PBEsol run on tetragonal WAg (space group P4/nmm, tetragonal) finished: electron-phonon resistivity at 300 K = 16.7 uOhm cm
PET-OMat-S (machine-learned potential) run on tetragonal Hf3TiC2N2 (space group P4/mmm, tetragonal) finished: volume = 11.6 Å³/atom
PBEsol run on tetragonal TaNbCu3Al3 (space group P4mm, tetragonal) finished: ΔH_f = -0.06 eV per atom
PBEsol run on orthorhombic Cd5SeTe4 (space group Imm2, orthorhombic) finished: calculated band gap = 0.50 eV; vs expt.: Cd5SeTe4 (alloy, F-43m): band gap 1.43 eV (photoluminescence)
LDA run on In3BNP3 (space group Cm) finished: calculated band gap = 0.00 eV
HSE06 run on tetragonal Ba2CuAgC (space group P4/mmm, tetragonal) finished: calculated band gap = 0.00 eV
r2SCAN+rVV10 run on rhombohedral TaNb3Se8 (space group R-3m, rhombohedral) finished: mean density of states in a window of roughly ±0.4 eV centred on E_F = 0.519 states/eV per atom
HSE06 run on orthorhombic HfMn2Cu2Zn (space group Imm2, orthorhombic) (remark: doubtful: the cell and its end members may not have kept one structure) finished: mixing energy relative to HfCu4Zn and HfMn4Zn in the F-43m structure = 99.12 meV per atom
r2SCAN run on tetragonal TaTi4Al5 (space group P4/mmm, tetragonal) finished: mass per unit volume = 5.214 g/cc, average distance from each atom to its closest neighbor = 2.812 angstrom, cell length a = 2.812 angstrom, lattice constant c = 20.43 angstrom, ⟨d_NN⟩ (Ti site, 8-fold coordination) = 2.825 angstrom
r2SCAN run on tetragonal Co2HfGa (space group P4/mmm, tetragonal), +3% equibiaxial strain in (001), other strain components zero finished: mean density of states in a window of roughly ±0.2 eV centred on E_F = 0.808 states/eV per atom, average Fermi velocity = 2.666 10⁵ m/s, energy relative to the unstrained structure = 28.38 meV per atom, ⟨σ_∥⟩ (tension positive) = 10.49 GPa
HSE06+D3 run on hexagonal N (space group P63/mmc, hexagonal), under 1.5 GPa pressure finished: calculated band gap = 8.71 eV; vs expt.: N2 (Pa-3): optical gap 8.5 eV (film, 6 K, VUV absorption)
PBEsol run on tetragonal Cu5InF8 (space group I-4, tetragonal) (remark: doubtful) finished: volume = 12.7 Å³/atom
PET-OMAD-S (machine-learned potential) run on ScInAlN3 (space group P-3m1) finished: incompressibility = 201 GPa
TM run on 2H-TaSe2 (space group P63/mmc), +1.6% uniaxial strain along [1-100], other dimensions held finished: mean density of states in a window of roughly ±0.2 eV centred on E_F = 0.814 states/eV per atom
r2SCAN run on GaSbSSe3 (space group P1) finished: calculated minimum direct band gap = 1.713 eV
r2SCAN run on monoclinic BaSrAg2S2Se (space group Cm, monoclinic) finished: shortest Se–neighbor distance in the first coordination shell = 2.687 angstrom, maximum distance from Se to its first-shell neighbors = 3.241 angstrom
r2SCAN run on rhombohedral InAlPSb (space group R3m, rhombohedral), biaxially strained by -3.6% in the (0001) plane finished: lattice strain perpendicular to the (0001) planes = 2.037 %
PBEsol run on monoclinic Cu2Ga2Se3S (space group C2, monoclinic), under 1 GPa pressure (remark: without LO-TO splitting) finished: highest-frequency Γ mode without LO–TO splitting = 329 1/cm
HISS run on monoclinic La2Lu2S4TeSe (space group C2, monoclinic) (remark: doubtful: the cell is unstable against strain in DFT) finished: Hill-averaged shear modulus G_H = 16.21 GPa, isotropic Young's modulus in the Voigt–Reuss–Hill (VRH) scheme = 44.15 GPa, Poisson's ratio from the Hill-averaged bulk and shear moduli = 0.362, speed of sound (longitudinal, polycrystalline) = 3.803 km/s, isotropic aggregate V_S = 1.769 km/s, θ_D^el = 189.1 K
WC run on chalcopyrite CuBS2, biaxially strained by +2.25% in the (100) plane finished: energy relative to the unstrained structure = 7.430 meV per atom, ⟨σ_∥⟩ (tension positive) = 3.914 GPa
r2SCAN+rVV10 run on rhombohedral Na2RuBr6 (space group R-3, rhombohedral) finished: mean density of states in a window of roughly ±0.2 eV centred on E_F = 0.521 states/eV per atom, spin polarization P close to the Fermi level = -100 %, highest spin moment of any atom = 1.463 μB
HSE06 run on CsAlH4 (space group F-43m) finished: volume = 21.8 Å³/atom
HSE06 run on rhombohedral K5AuBi2 (space group R-3m, rhombohedral) finished: calculated minimum direct band gap = 0.935 eV
r2SCAN run on Pb2HfTiO6 (space group R3), on the lattice of Pb2HfZrO6 (remark: doubtful: two programs disagree under PBEsol) finished: n_e − n_o = -0.219
LDA run on tetragonal AuAg5 (space group P4/mmm, tetragonal) finished: calculated band gap = 0.00 eV
HISS+SOC run on tetragonal AgCuZn2 (space group I-4m2, tetragonal) finished: mean density of states in a window of roughly ±0.2 eV centred on E_F = 0.202 states/eV per atom, average Fermi velocity = 14.12 10⁵ m/s
BEEF-vdW run on tetragonal BaMg2Au2 (space group I4/mmm, tetragonal) finished: ΔH_f = -0.63 eV per atom
PBEsol run on rhombohedral Ra4SbP3H4 (space group R3m, rhombohedral) finished: reciprocal of the direction-averaged inverse hole effective mass = 0.261 m₀, Hill-averaged shear modulus G_H = 15.42 GPa, isotropic Young's modulus in the Voigt–Reuss–Hill (VRH) scheme = 39.46 GPa, elastic constant C11 = 56.84 GPa, elastic constant C12 = 20.63 GPa
r2SCAN run on orthorhombic Rh2IrCu3 (space group Amm2, orthorhombic) finished: volume = 12.9 Å³/atom
LDA+U run on rhombohedral NiSnF6 (space group R-3, rhombohedral), under 10 GPa pressure finished: net spin moment = 0.25 μB per atom
HSE06 run on trigonal Pd2CuSn2 (space group P-3m1, trigonal) finished: mean density of states in a window of roughly ±0.2 eV centred on E_F = 0.250 states/eV per atom
r2SCAN+rVV10 run on monoclinic TiSn2Se6 (space group C2/m, monoclinic), biaxially strained by -3% in the (001) plane finished: maximum distance from Sn to its first-shell neighbors = 2.769 angstrom